AgRuTe4 in P2/m, #10 was studied in r2SCAN meta-GGA, where its cell volume per atom equals 27.2 Å^3/atom.
When Sc2Co3Si (P63/mmc) is measured, the volume is 13.96 Å³/atom (diffraction). Within r2SCAN meta-GGA, Sc2Co3Si in P6_3/mmc, #194 is found to have a cell volume per atom of 13.8 Å^3/atom.
Within r2SCAN+rVV10, ZnInON in Pca21 is found to have a cell volume per atom of 13.6 Å^3/atom.
Within r2SCAN meta-GGA, Zr6N in P-31m, #162 is found to have a cell volume per atom of 20.7 Å^3/atom.
Measurements on CaMg2Bi2 (P-3m1) find a volume of 29.57 Å³/atom (173 K, diffraction). CaMg2Bi2 in P-3m1, #164 was studied in r2SCAN meta-GGA, where its cell volume per atom equals 30.1 Å^3/atom.
LuZr5Ge4 in P4/m, #83 was studied in r2SCAN meta-GGA, where its cell volume per atom equals 19.9 Å^3/atom.
Al2GeTe in I-42d, #122 was studied in r2SCAN meta-GGA, where its cell volume per atom equals 26.8 Å^3/atom.
PrThCo4 in Pmmm, #47 was studied in r2SCAN meta-GGA, where its cell volume per atom equals 19.0 Å^3/atom.